r²SCAN predicts that a neutral Al-on-La antisite in La2Au3GaAl4 in P-4m2 (30-atom cell) has a D(E) averaged from about 0.4 eV below to about 0.4 eV above EF of 0.407 states/eV per atom.
SevenNet-l3i5+D3(BJ) (machine-learned potential) gives InAlBP3 in Imm2, orthorhombic (remark: doubtful: it relaxed to a cell whose proportions differ from the given one's by over 8%) a Voigt–Reuss–Hill shear modulus of 29.76 GPa, a Young's modulus E in the Hill approximation of 80.43 GPa, a VRH Poisson's ratio of 0.351, a Vickers hardness predicted by an empirical model of 4.493 GPa, a longitudinal sound velocity vl (polycrystalline) of 5.747 km/s and a vt (polycrystal) of 2.750 km/s.
r2SCAN+rVV10 predicts that Bi_Mn in MnSe in P4/nmm, tetragonal (1 in 16) has a D(E) averaged from about 0.4 eV below to about 0.4 eV above EF of 0.091 states/eV per atom, a spin polarization around the Fermi energy of -82.07 %, a net magnetic moment of the simulation cell (spin only) of 4 μ_B and a largest atomic spin magnetic moment of 4.126 μ_B.
HSE gives a (100) slab of ScAgGa (about 9 Å thick ({11-20} on the underlying hexagonal axes)) a D(E) averaged from about 0.2 eV below to about 0.2 eV above EF of 0.507 states/eV per atom.
GGA-PBEsol predicts that RbMnVBr6 in P312 has a stiffness matrix element C13 of 10.55 GPa, a stiffness matrix element C33 of 16.85 GPa, a stiffness matrix element C44 of 5.80 GPa, a largest atomic spin magnetic moment of 4.375 μ_B, a VRH Poisson's ratio of 0.311 and a longitudinal sound velocity vl (polycrystalline) of 2.586 km/s.
GGA-PBEsol predicts that Sb_Si (site 4 of 4) in SiO2 in C2, monoclinic (5% Sb) has a net magnetic moment of the simulation cell (spin only) of 1 μ_B and a largest atomic spin magnetic moment of 0.196 μ_B.
PET-OMat-S (machine-learned potential) gives Ti8Ru5Ir in P1, triclinic a V/N of 14.9 Å³ per atom.
r²SCAN predicts that a (101)-oriented surface of La2Ni2Ag in P4/mbm, tetragonal (8.5 Å film) has an average nearest-neighbor distance of 2.590 angstrom, a film thickness t from the outermost nuclear positions of 7.738 angstrom and a shortest interatomic distance of 2.304 angstrom.
r²SCAN gives Zr5AgIn4 in P4/mmm, tetragonal a calculated energy band gap of 0.00 eV.
AM05 predicts that a (11-20)-oriented surface of La2RhSe in R-3m, rhombohedral (6.2 Å film) has a D(E) averaged from about 0.2 eV below to about 0.2 eV above EF of 0.939 states/eV per atom.
r²SCAN gives La3BiSe2 in P-3m1, trigonal an a of 4.464 angstrom, a c lattice constant of 10.82 angstrom, a density ρ of 6.964 g cm⁻³, an average nearest-neighbor distance of 3.120 angstrom and a shortest interatomic distance of 3.091 angstrom.
r²SCAN gives Hg2Zn8S2Te7Se in C2, monoclinic an E_form of -0.54 eV atom⁻¹.
HSEsol predicts that a (110)-oriented surface of CaRhBi in Pnma, orthorhombic (7.9 Å film) (remark: doubtful: it includes the strain energy of another functional's geometry) has an E_surf of 1.11 J/m².
r2SCAN+rVV10 predicts that H_i^× in Ge2OF4 in Cc, monoclinic (28-atom cell) (remark: doubtful: the result may have an error that comes from the set-up or the analysis) has a largest atomic spin magnetic moment of 0.169 μ_B.
LDA gives Sc_Y^× in YScInN3 in Imm2, orthorhombic (30-atom cell, from the pure elements) (remark: doubtful: it includes the strain energy of another functional's geometry) a defect formation energy of -0.16 eV.
r²SCAN predicts that a neutral Se vacancy in Cu3PSe4 in P-43m (32-atom cell) has a mean radial displacement of the defect's first coordination shell (positive outward) of 0.421 angstrom and a maximum atomic displacement in the host lattice of 0.612 angstrom.
HISS gives a (001)-oriented surface of Rh8Co in I4/mmm, tetragonal (3.7 Å film) (remark: not the ground state) a calculated energy band gap of 0.00 eV.
HSEsol predicts that 4Ha-TaSe2 has a D(E) averaged from about 0.4 eV below to about 0.4 eV above EF of 0.553 states/eV per atom.
r2SCAN+rVV10 predicts that Se substituting for O (5-fold site) in Sr2MgTeO6 in C2/m (1 in 24) (remark: doubtful: it includes the strain energy of another functional's geometry) has a substitution energy of 5.55 eV.
MACE-MPA-0+D3(BJ) (machine-learned potential) gives HfSn2SiO8 in Immm (remark: without LO-TO splitting) a highest optical phonon frequency at Γ of 829 cm-1.
HSE gives a (11-20)-oriented surface of Pt2NiAg in R-3m, rhombohedral (5.5 Å film) a WF of 4.57 eV.
HSE12 gives Al9Ni4Pt2 in R3, rhombohedral a V/N of 14.3 Å³ per atom.
GGA-PBEsol gives TaCu in P4/nmm, tetragonal a bulk elastic modulus of 191 GPa.
r²SCAN predicts that Re_Mo (8-fold site) in a sheet of MoSTe (1 in 12) has a substitution energy of 1.47 eV.
HSE gives Re_Ru in FeSi-type RuSi (1 in 16) a calculated maximum bandgap in the neighbourhood of the Fermi energy of 0.619 eV and a calculated energy gap between occupied and unoccupied states of 0.000 eV. Experimentally, undoped RuSi (P213) has a band gap of 0.31 eV (activated resistivity).
HSEsol gives a (101)-oriented surface of YAu4Sn in P4/mmm, tetragonal (13.5 Å film) a calculated energy band gap of 0.00 eV.
N12 predicts that Zn_Ge in quartz-type GeO2 (1 in 9) has a calculated maximum bandgap in the neighbourhood of the Fermi energy of 2.993 eV and a calculated energy gap between occupied and unoccupied states of 0.249 eV. Measurements on undoped GeO2 (hexagonal, quartz type, P3121) find a band gap of 6.6 eV.
PET-OMat-S (machine-learned potential) predicts that Zn3Cd3S4Se2 in P1, triclinic has an E_form of -0.68 eV atom⁻¹.
optPBE-vdW predicts that a (10-10)-oriented surface of La3Au2Ag3 in P-62m, hexagonal (12.9 Å film) has a WF of 3.23 eV.
HSEsol predicts that a sheet of NbS2H has an electron affinity of 4.07 eV.
HSE gives a (110)-oriented surface of Ba2GeO2Te2 in P2_1/m, monoclinic (9.3 Å film) a calculated energy band gap of 1.69 eV.
GGA-PBEsol predicts that S_Cl (site 1 of 2) in Rb4Cl3Br in I4/mmm, tetragonal (1 in 15) has a net magnetic moment of the simulation cell (spin only) of 1 μ_B and a largest atomic spin magnetic moment of 0.838 μ_B.